BLYP run on SnPb₅Se₄Te₂ in Pm, monoclinic finished: calculated band gap = 0.0 eV
HSE06 run on CuBS2 in I-42d, +1.12% shear strain between [110] and [001] finished: calculated band gap = 2.8 eV; vs measured: CuBS2 (I-42d): optical gap 3.61 eV (at an unstated temperature, by diffuse reflectance, on a powder)
optB88-vdW run on PbIn₂Cl₂Br₂ in C2/m, monoclinic, (001)-plane biaxial strain: +1.2% finished: calculated band gap = 1.7 eV
rev-vdW-DF2 run on SnPtS3Te in P3m1, +0.8% uniaxial strain along [11-20] finished: calculated band gap = 0.0 eV
HSE06 run on pyrochlore SnPbO₃, P = 6 GPa finished: calculated band gap = 0.0 eV; vs measured: SnPbO3 (Fd-3m) at ambient pressure: band gap 2.8 eV (powder, UV-vis diffuse reflectance)
r2SCAN run on intermetallic V₅Ru₃ in P4/mmm, tetragonal, (001)-plane biaxial strain: +0.75% finished: calculated band gap = 0.0 eV
HSE06 run on NbPdSi (niobium palladium silicide) in Pnma, orthorhombic, +2% strain applied along the [100] axis finished: calculated band gap = 0.0 eV
HSE06 run on Ba₄SbTe₂I in I4/mmm, tetragonal finished: calculated band gap = 1.2 eV
HSE06 run on brannerite-type V₂ZnO₆ finished: calculated band gap = 3.6 eV; vs measured: band gap 2.09 eV (powder, diffuse reflectance)
LAK run on CO₂ in Pa-3, cubic, P = 3 GPa finished: calculated band gap = 7.5 eV
PBEsol run on Pb4Cd2Te5Se in C2/m, -2% biaxial strain in the (001) plane finished: calculated band gap = 0.0 eV
evGW0@r2SCAN run on Cu₂ZnSnS₄ (copper zinc tin sulfide) in Fmm2, orthorhombic finished: calculated band gap = 0.6 eV
HSE06 run on Ag₄HF₃ in Pm-3m, cubic finished: calculated band gap = 2.0 eV
HSE06 run on MoSnS₂Se₂ in C2/m, monoclinic finished: calculated band gap = 0.0 eV
HISS run on NiPtTe10 in C2/m finished: calculated band gap = 0.0 eV
HSE12s run on Be2SnPbAs4 in I-4, at 4 GPa finished: calculated band gap = 0.5 eV
HSE06 run on BaPb₂Sc₄O₉ (barium lead scandium oxide) in R-3m, rhombohedral finished: calculated band gap = 3.3 eV
HSE06 run on Ge₃Sn₈C in P3m1, trigonal finished: calculated band gap = 0.0 eV
PBEsol run on Ti₃Ge₂SiN₈ in R3m, rhombohedral, keeping the Sn₃Ge₂SiN₈ lattice finished: calculated band gap = 0.0 eV
DD-r2SCANH run on H₄Hg₂N₂BrCl in Pmm2, orthorhombic, (001)-plane biaxial strain: +1.2% finished: calculated band gap = 4.4 eV
HSE06 run on Tl2FeSnTe4 in I-42m finished: calculated band gap = 1.2 eV
r2SCAN run on intermetallic Ru₂CuAl₆ in C2/m, monoclinic, P = 2.5 GPa finished: calculated band gap = 0.0 eV
PBEsol run on intermetallic Ba₃Zn₂Sn₄ in C2/m, monoclinic finished: calculated band gap = 0.0 eV
HSE06 run on GeSc₂Te₄ in I-4m2, tetragonal finished: calculated band gap = 0.8 eV